Simulation summary

When unstrained HgS (α (cinnabar, hexagonal), P3121) is measured, the band gap is 2.0 eV. SCAN0 predicts that cinnabar (HgS) (P3221) (+1.5% shear strain between [1-100] and [11-20]) has a computed band gap of 3.37 eV.
HSE06 hybrid DFT gives Cs2PbSi (Cmcm) a computed band gap of 0.00 eV.
In the lab, MgZn2O3 (alloy, P63mc) shows a band gap of 3.99 eV (film, optical transmission). HSE06@PBE gives MgZn2O3 (I-4m2) a computed band gap of 3.24 eV.
HSE06 hybrid DFT predicts that Pb4SnS3Te2 (R3m) has a computed band gap of 0.74 eV.
DFT (PBEsol) gives MoGa (I41/amd) (lattice parameters set to CrGa values) a computed band gap of 0.00 eV.
r2SCAN+rVV10+SOC predicts that C12H14MnN4O14 (P-1) (at 1.5 GPa) (remark: doubtful: the gap is so narrow that the bands may be crossed or inverted) has a computed band gap of 0.07 eV.
HSE06 hybrid DFT predicts that PbCd3SeTe3 (Pmm2) ((001) in-plane biaxial strain of +1%, no out-of-plane cell relaxation) has a computed band gap of 1.70 eV.
HSE06 hybrid DFT gives K2BaSnI6 (R3) (at 2 GPa) a computed band gap of 3.64 eV.
HSE06+D3 predicts that C4H4N8O2 (P21/c) (uniaxially strained by +2.4% along [001]) has a computed band gap of 3.54 eV.
As measured, As2S3 (P21/c) has a band gap of 2.6 eV (orpiment, approximate). HSE06+D3(BJ) predicts that orpiment (arsenic trisulfide) (P21/c) has a computed band gap of 2.79 eV.
rMGGAC gives WSi (P213) (+4.5% uniaxial strain along [111], other dimensions held) a computed band gap of 0.00 eV.
PBEsol+DMFT predicts that Ti2CrIr2NiGa2 (P-4m2) has a computed band gap of 0.00 eV.
HSE06+D3 gives C14H14Cl2HgN2O (P-1) (at 3 GPa) a computed band gap of 2.92 eV.
HSE06+D3 gives C10H10Au2Cl2N2O2 (P-1) a computed band gap of 3.20 eV.
HISS+SOC gives Fr9Bi2Sb (Immm) (-1.5% equibiaxial strain in (010)) a computed band gap of 0.00 eV.
In experiments on AgScO2 (R-3m), the optical gap is 3.8 eV (powder, diffuse reflectance). HSE06 hybrid DFT predicts that delafossite AgScO2 (R-3m) has a computed band gap of 3.54 eV.
optB88-vdW gives La4Sn3 (R-3) a computed band gap of 0.00 eV.
HSE06 hybrid DFT predicts that Hg2Mg3Te5 (R3m) has a computed band gap of 1.21 eV.
HSE06 hybrid DFT predicts that CsK2Cr3Te6 (C2/m) (spins ferromagnetic) has a computed band gap of 0.69 eV.
DFT (PBEsol) gives SrCaAg2O4 (C2/c) a computed band gap of 0.32 eV.
LDA (VWN) gives FeNi6Sb (P4/mmm) a computed band gap of 0.00 eV.
HSE06 hybrid DFT gives GaBAs2 (R3m) a computed band gap of 1.00 eV.
HSE06 hybrid DFT predicts that Rb3CoH6 (Fm-3m) ((111) in-plane biaxial strain of +2.4%, no out-of-plane cell relaxation) has a computed band gap of 4.35 eV.
v2-sregTM predicts that Bi2Sb2STe5 (R3m) (uniaxially strained by +2% along [11-20]) has a computed band gap of 0.49 eV.